formula; symmetry; system; functional; remark; result; measured
SiGe7; P-43m; -; PET-OMAD-S (machine-learned potential); -; V/N 22 Å^3/atom; -
H6KLaZn; P3m1; -; MACE-MPA-0 (machine-learned potential); -; bulk modulus K 47 GPa; -
Ge9Pb; R3m; -; LDA; -; ΔH_f 0.1 eV per atom; -
PbPtSTe; R3m; -; r²SCAN; -; V/N 24 Å^3/atom; -
rutile MgF2; P42/mnm; -2% biaxial strain in the (001) plane; SevenNet-0 (machine-learned potential); -; V/N 11 Å^3/atom; unstrained MgF2 (P42/mnm): volume = 10.88 Å³/atom (diffraction)
Al2NiPt; Pmn21; +1% (100) biaxial strain; GGA-PBE; -; "average DOS within approximately ±0.2 eV of the Fermi level 0.366 states/eV per atom; elastic strain energy 1.471 meV/atom; average in-plane stress (σ_xx + σ_yy)/2 (tensile > 0) 1.727 GPa"; -
SnGeSb4Te8; -; sheet, +1.6% uniaxial strain in its plane, at right angles to a shortest lattice vector; HSE; doubtful: the k-points may have missed a band edge, or a crossing of bands; calculated band-gap energy 0.3 eV; -
P2Te2Se; -; sheet; GGA-PBE; -; ionization energy 3.8 eV; -
As2BaCa2; Cmc21; -; GGA-PBE; -; calculated minimum vertical band gap 0.955 eV; -
CdHgS4Zn2; P3m1; -2% (0001) biaxial strain; GGA-PBE; -; "direction-averaged hole mass m_h (harmonic mean) 0.311 mₑ; elastic strain energy 6.305 meV/atom; average in-plane stress (σ_xx + σ_yy)/2 (tensile > 0) -2.110 GPa"; -
Hg2SSe; P3m1; -; GGA-PBEsol; -; "mass per unit volume 7.784 g/cm3; mean nearest-neighbour (NN) spacing 2.593 Å; lattice parameter along the a axis 4.257 Å; cell parameter along the c axis 13.93 Å; average nearest-neighbor distance at the 4-coordinate Hg site 2.609 Å"; -
CdGeLi2O4; C2/m; -; GGA-PBEsol; without LO-TO splitting; highest optical phonon frequency at Γ 587 1/cm; -
HfNb3; P-6m2; -; LDA; -; ΔH_f 0.3 eV per atom; -
HfZrTiSiO8; P2; -; GGA-PBEsol; doubtful; direction-averaged hole mass m_h (harmonic mean) 2.881 mₑ; -
rutile GeO2; P42/mnm; -; revPBE+D3; -; ΔH_f -1.5 eV per atom; formation enthalpy = -580.1 kJ/mol (298.15 K)
AlCl2CrO2; Pmm2; uniaxial strain ε = -1.5% along [010]; LDA+U; -; "highest spin magnetic moment among all atomic sites 2.876 Bohr magnetons; elastic strain energy 2.645 meV/atom; uniaxial stress (tension positive) -3.831 GPa"; -
GdLi4Mg8; C2/m; -; PBE+U; -; highest spin magnetic moment among all atomic sites 7.080 Bohr magnetons; -
Ge3HfNi6Si3; P-6m2; -; GGA-PBEsol; -; "lattice parameter along the a axis 4.961 Å; cell parameter along the c axis 7.651 Å; mass per unit volume 8.482 g/cm3; mean nearest-neighbour (NN) spacing 2.399 Å"; -
T′-CuNd2O4; I4/mmm; under +5.4% shear between [100] and [001]; GGA-PBE; -; magnetic moment 0.8 Bohr magnetons per atom; -
Ag2CuO3; C2/c; uniaxial strain ε = +1.5% along [100]; GGA-PBEsol; -; "lattice parameter along the a axis 11.68 Å; unit cell dimension b 4.511 Å; cell parameter along the c axis 6.674 Å; mass per unit volume 6.970 g/cm3; mean nearest-neighbour (NN) spacing 1.977 Å; shortest Cu–neighbor distance in the first coordination shell 1.900 Å"; -
C5Nb2Ta3; C2/m; -; GGA-PBE; -; ΔH_f -0.6 eV per atom; -
AlAs4Ga3; Pmm2; +1% (100) biaxial strain; GGA-PBEsol; without LO-TO splitting; highest optical phonon frequency at Γ 357 1/cm; -
BrCl3N4Sn4; -; atomically thin sheet; HSE; doubtful; CBM depth below vacuum 4.6 eV; -
Cu2Ir; I4/mmm; -; GGA-PBEsol; -; "average DOS within approximately ±0.2 eV of the Fermi level 0.871 states/eV per atom; mean magnitude of the group velocity on the Fermi surface 3.785 10⁵ m/s; polycrystalline shear modulus in the Voigt-Reuss-Hill approximation 78.27 GPa; aggregate Young's modulus Y (VRH) 210.2 GPa; C11 346.2 GPa; C12 173.9 GPa"; -
Nb2O8TiZr; Pmm2; -; revTPSS; -; magnetic moment 0.2 Bohr magnetons per atom; -
InGe2TaTe8; Cm; +1.5% uniaxial strain along [010]; PBE+D3(BJ); -; "average DOS within approximately ±0.4 eV of the Fermi level 0.320 states/eV per atom; elastic strain energy 0.988 meV/atom; uniaxial stress (tension positive) 0.828 GPa"; -
B2Mn5Si; I4/mcm; -; WC; doubtful: it includes the strain energy of another functional's geometry; ΔH_f -0.4 eV per atom; -
Al3SbAs2; I-4m2; -; GGA-PBEsol; -; V/N 25 Å^3/atom; -
HfNiSn; F-43m; in the HfPdSn lattice; GGA-PBE; -; magnetic moment 0.0 Bohr magnetons per atom; -
As4Ga5N; R3m; -; GGA-PBE; -; ΔH_f -0.2 eV per atom; -
CaAl2ZrO6; P4/mmm; on the lattice of PbAl2ZrO6; SCAN; -; calculated band-gap energy 2.1 eV; -
GeO4Ti; F-43m; -4.5% (001) biaxial strain; GGA-PBE; -; "elastic strain energy 21.10 meV/atom; average in-plane stress (σ_xx + σ_yy)/2 (tensile > 0) -3.157 GPa"; -